Calculated properties

PET-OMat-S (machine-learned potential) predicts that zinc tin diarsenide (ZnSnAs₂) (No. 115) (remark: without LO-TO splitting) has a highest zone-center phonon of 222 cm⁻¹.
PET-MAD-S 1.6 (machine-learned potential) gives ZnLiAl (No. 99) (remark: without LO-TO splitting) a highest zone-center phonon of 362 cm⁻¹.
When SrO (Fm-3m) is measured, the highest zone-centre phonon is 224 cm⁻¹. PBEsol predicts that rock-salt SrO (Fm-3m) (remark: without LO-TO splitting) has a highest zone-center phonon of 206 cm⁻¹.
PBE+U gives strontium cerium oxide (SrCeO₃) (No. 156) (remark: without LO-TO splitting) a highest zone-center phonon of 506 cm⁻¹.
PBEsol predicts that CaF2-type nickel disilicide (remark: without LO-TO splitting) has a highest zone-center phonon of 331 cm⁻¹.
PBE+D3(BJ) gives AlBNP (No. 187) (remark: without LO-TO splitting) a highest zone-center phonon of 1023 cm⁻¹.
LDA gives AlSi₂TaO₈ (No. 119) (remark: without LO-TO splitting) a highest zone-center phonon of 1081 cm⁻¹.
PBE gives half-Heusler TiPtGe (uniaxially strained by +0.8% along [001]) (remark: without LO-TO splitting) a highest zone-center phonon of 236 cm⁻¹.
PBE gives MgPb (No. 123) ((001) biaxial strain, ε = +3.6%) (remark: without LO-TO splitting) a highest zone-center phonon of 137 cm⁻¹.
CHGNet 0.3.0 (machine-learned potential) gives RhPt₂ (No. 164) ((0001) biaxial strain, ε = +2.25%) (remark: without LO-TO splitting) a highest zone-center phonon of 172 cm⁻¹.
MACE-MPA-0 (machine-learned potential) predicts that TiWN₂ (No. 166) (lattice fixed to that of TiNbN₂) (remark: without LO-TO splitting) has a highest zone-center phonon of 425 cm⁻¹.
In experiments on unstrained CdSe (zincblende, F-43m), the zone-centre TO phonon is 169 cm⁻¹ (300 K). PBEsol gives cadmium(II) selenide (CdSe) (No. 216) (lattice fixed to that of CdS) (remark: without LO-TO splitting) a highest zone-center phonon of 210 cm⁻¹.